Computed values

Q: What does r²SCAN give for AgNaBeSiSe$_4$ (I-4, #82) (-2.4% [110] uniaxial strain)?
A: The c-axis lattice parameter is 9.807 Å, the calculated density is 4.390 g/cm3, the mean NN distance is 2.361 Å, the shortest center-to-vertex distance in the Ag coordination polyhedron is 2.699 Å, the maximum distance from Ag to its first-shell neighbors is 2.763 Å and the ⟨ε$_⊥$⟩ is 1.077 %.

Q: What does r²SCAN give for ZnMgGeS$_4$ (I-4, #82) (+1.2% [110] uniaxial strain)?
A: The c-axis lattice parameter is 10.36 Å, the calculated density is 3.145 g/cm3, the mean NN distance is 2.279 Å, the shortest center-to-vertex distance in the Zn coordination polyhedron is 2.336 Å, the maximum distance from Zn to its first-shell neighbors is 2.337 Å and the ⟨ε$_⊥$⟩ is -0.315 %.

Task: estimate the r2SCAN+D3(BJ) result for CaS$_2$O$_6$ (R3, #146) (remark: doubtful).
Answer: c-axis lattice parameter 16.75 Å

Task: estimate the r2SCAN+D3(BJ) result for BSeF (P3m1, #156) (remark: doubtful: two programs disagree under rev-vdW-DF2).
Answer: c-axis lattice parameter 5.082 Å

Experiment gives unstrained MgCN2 (R-3m) a = 3.273, c = 14.128 Å (powder X-ray diffraction).
Q: What does r²SCAN give for MgCN2 (R-3m) (-2% uniaxial strain along [11-20])?
A: The c-axis lattice parameter is 14.15 Å, the calculated density is 2.503 g/cm3, the mean NN distance is 1.462 Å, the shortest center-to-vertex distance in the N coordination polyhedron is 1.225 Å, the maximum distance from N to its first-shell neighbors is 1.225 Å and the ⟨ε$_⊥$⟩ is 0.378 %.

Task: estimate the HSE06 result for RbCl$_2$F (P4/mmm, #123) (+1% [100] uniaxial strain).
Answer: c-axis lattice parameter 7.003 Å, calculated density 2.593 g/cm3, mean NN distance 2.344 Å, shortest center-to-vertex distance in the Cl coordination polyhedron 2.029 Å, maximum distance from Cl to its first-shell neighbors 2.029 Å and ⟨ε$_⊥$⟩ -0.205 %

Q: What does r²SCAN give for V$_2$YLaO$_8$ (I-4, #82) ((100) biaxial strain, ε = -3%)?
A: The c-axis lattice parameter is 11.23 Å, the calculated density is 5.167 g/cm3, the mean NN distance is 1.827 Å, the shortest center-to-vertex distance in the O coordination polyhedron is 1.709 Å, the maximum distance from O to its first-shell neighbors is 1.726 Å and the lattice strain perpendicular to the (100) planes is 3.239 %.

Q: What does r²SCAN give for ordered NiGa$_{0.5}$Al$_{0.5}$ (P4/mmm, #123) (remark: doubtful: two programs disagree under PBEsol)?
A: The c-axis lattice parameter is 5.659 Å.

Q: What does PBEsol give for ordered Mg$_{0.2}$Cd$_{0.2}$Zn$_{0.6}$S (R3m, #160) (-1% [1-100] uniaxial strain)?
A: The c-axis lattice parameter is 48.14 Å, the calculated density is 3.930 g/cm3, the mean NN distance is 2.347 Å, the shortest center-to-vertex distance in the S coordination polyhedron is 2.308 Å, the maximum distance from S to its first-shell neighbors is 2.506 Å and the ⟨ε$_⊥$⟩ is 0.318 %.

Task: estimate the r²SCAN result for TaPt (P4/nmm) (+3% biaxial strain in the (100) plane).
Answer: c-axis lattice parameter 6.149 Å, calculated density 18.36 g/cm3, mean NN distance 2.695 Å, shortest center-to-vertex distance in the Ta coordination polyhedron 2.695 Å, maximum distance from Ta to its first-shell neighbors 3.446 Å and lattice strain perpendicular to the (100) planes -4.011 %

Q: What does HSE06 give for Pb4ZnSe2Te3 (R3m) (remark: doubtful: two programs disagree under PBEsol)?
A: The c-axis lattice parameter is 56.00 Å.

Q: What does PBEsol give for Pt$_2$Mn$_3$ (P4/mmm, #123) (+1% [100] uniaxial strain) (remark: not the ground state; doubtful)?
A: The c-axis lattice parameter is 17.08 Å, the calculated density is 13.49 g/cm3, the mean NN distance is 2.607 Å, the shortest center-to-vertex distance in the Pt coordination polyhedron is 2.648 Å, the maximum distance from Pt to its first-shell neighbors is 2.841 Å and the ⟨ε$_⊥$⟩ is -0.288 %.

Q: What does r²SCAN give for Cs2K2ZnP2 (R-3m) (-0.75% biaxial strain in the (11-20) plane)?
A: The c-axis lattice parameter is 25.59 Å, the calculated density is 2.917 g/cm3, the mean NN distance is 2.870 Å, the shortest center-to-vertex distance in the P coordination polyhedron is 2.195 Å, the maximum distance from P to its first-shell neighbors is 2.195 Å and the lattice strain perpendicular to the (11-20) planes is 0.494 %.

Task: estimate the r2SCAN+rVV10 result for iron tetrafluoride (Cmmm, #65) (+0.75% [100] uniaxial strain) (remark: not the ground state).
Answer: c-axis lattice parameter 3.002 Å, calculated density 3.632 g/cm3, mean NN distance 1.795 Å, shortest center-to-vertex distance in the F coordination polyhedron 1.703 Å and maximum distance from F to its first-shell neighbors 1.933 Å

Measurements on unstrained PdTiGe (P-62m) find a = 6.603, c = 3.7 Å (X-ray diffraction).
Task: estimate the r²SCAN result for PdTiGe (P-62m, #189) (-0.5% [11-20] uniaxial strain).
Answer: c-axis lattice parameter 3.727 Å, calculated density 8.091 g/cm3, mean NN distance 2.558 Å, shortest center-to-vertex distance in the Ge coordination polyhedron 2.471 Å, maximum distance from Ge to its first-shell neighbors 2.725 Å and ⟨ε$_⊥$⟩ 0.182 %

Q: What does HSE06+D3 give for O1-nickel dioxide (P-3m1, #164) (remark: doubtful: two programs disagree under rVV10)?
A: The c-axis lattice parameter is 4.584 Å.

Q: What does PBEsol give for LiRbO (P4/nmm, #129) (remark: doubtful)?
A: The c-axis lattice parameter is 8.146 Å.

Measurements on unstrained BeSiN2 (wurtzite, P63mc) find a density of 3.24 g/cm³ (X-ray density).
Q: What does r²SCAN give for chalcopyrite BeSiN2 (I-42d) (-0.75% biaxial strain in the (100) plane)?
A: The c-axis lattice parameter is 8.059 Å, the calculated density is 3.272 g/cm3, the mean NN distance is 1.744 Å, the shortest center-to-vertex distance in the Si coordination polyhedron is 1.737 Å, the maximum distance from Si to its first-shell neighbors is 1.738 Å and the lattice strain perpendicular to the (100) planes is 0.589 %.